First-principles data

1. orthorhombic BaSrHf2O6 (Imm2): PET-OMAD-S (machine-learned potential) mean atomic volume 13.9 Å^3/atom
2. tetragonal PbZrO3 (P4mm), -2.25% biaxial strain in the (001) plane: PET-MAD-S 1.6 (machine-learned potential) wavenumber of the lowest-lying optical phonon at the Brillouin zone centre (negative if imaginary) -37.40 1/cm
3. GeO2 (I4/mmm): GGA-PBEsol mean atomic volume 21.4 Å^3/atom; vs expt.: GeO2 (P42/mnm): volume 9.23 Å³/atom (diffraction)
4. trigonal HfMoN2 (P-3m1), -2% biaxial strain in the (10-10) plane: GGA-PBE mean atomic volume 10.7 Å^3/atom